Calculated properties

Crystal, Symmetry, System, Functional, Remark, Result, measured
InGa3Se3S, -, "neutral Ga-on-In antisite in a sheet, 32-atom host supercell, chemical potentials taken from the elemental phases", vdW-DF3-opt1, doubtful: it includes the strain energy of another functional's geometry, defect formation energy -0.36 eV, -
Al5As4Sb, "Cm, No. 8", "neutral As monovacancy (site 4 of 4), 50-atom simulation cell", r²SCAN, -, mean outward relaxation of the nearest neighbours around the defect -0.190 Å; maximum change in position of a host atom 0.698 Å, -
Ba6GaBi2, "P-62m, No. 189", -, MS-PBEl, doubtful: it includes the strain energy of another functional's geometry, formation energy from the elements -0.62 eV atom⁻¹, -
RuAl2, "I4/mmm, No. 139", "Ru-site Pb, 1-in-16 replacement", HSE06, -, calculated widest gap in the density of states around E_F 0.359 eV; calculated HOMO-LUMO gap 0.000 eV, "undoped RuAl2 (Fddd): band gap 0.3 eV (polycrystal, 95% dense, Arrhenius fit of resistivity above 500 K)"
YCuSi, "P-6m2, No. 187", "(11-20) slab, 8.1-Å-thick slab", TM, -, E_vac − E_F 3.85 eV, -
PdPtGe, "I-4m2, No. 119", "(100) slab, 4.0-Å-thick slab", r²SCAN, -, average nearest-neighbor distance ⟨d_NN⟩ 2.454 Å; film thickness measured between the outermost atomic centers 2.115 Å; minimum atomic pair distance r_min 2.435 Å, -
RhSb2 (rhodium diantimonide), "P21/c, No. 14", "(001) slab, 6.0-Å-thick slab", r²SCAN, -, surface energy per unit area 0.72 J m⁻², -
L12 TiPt3, Pm-3m, "Sc substituting for Pt, 16.7% Sc", LDA, -, mean density of states in a window of roughly ±0.4 eV centred on E_F 0.794 states/eV per atom, -
LaCoPO, P4/nmm, "(100) surface, 5.8 Å film", vdW-DF-C09, doubtful: it includes the strain energy of another functional's geometry, surface energy per unit area 1.56 J m⁻², -
Y6SbTe3S2, "C2/m, No. 12", "(010) slab, 18.5-Å-thick slab", r²SCAN, -, average nearest-neighbor distance ⟨d_NN⟩ 2.869 Å; film thickness measured between the outermost atomic centers 17.10 Å; minimum atomic pair distance r_min 2.742 Å, -
CaRh3Ga2, "P6/mmm, No. 191", "neutral interstitial H atom, 36-atom host supercell, chemical potentials taken from the elemental phases", LDA, doubtful: it includes the strain energy of another functional's geometry, defect formation energy -1.04 eV, -
Ag3Zn3In, P63/m, "(0001) surface, 4.6 Å film", HSE12s, -, E_vac − E_F 4.21 eV, -
LiBC (lithium borocarbide), "P63/mmc, No. 194", "(11-20) slab, 8.2-Å-thick slab", r²SCAN, -, valence band maximum below the vacuum level 4.63 eV, -
Zr3GaN2, "P63/mmc, No. 194", "Ga-site Zn, 1-in-6 replacement", vdW-DF3-opt2, -, mean density of states in a window of roughly ±0.4 eV centred on E_F 0.479 states/eV per atom, -
zinc blende SiGe, "F-43m, No. 216", "Si-site Nb, 1-in-27 replacement", HSE06, -, total spin magnetic moment of the cell 1 μB; highest spin magnetic moment among all atomic sites 0.651 μB, -
ZrPdSi, Pnma, "Ga substituting for Si, 1 in 8", HSE06, -, calculated HOMO-LUMO gap 0.000 eV, -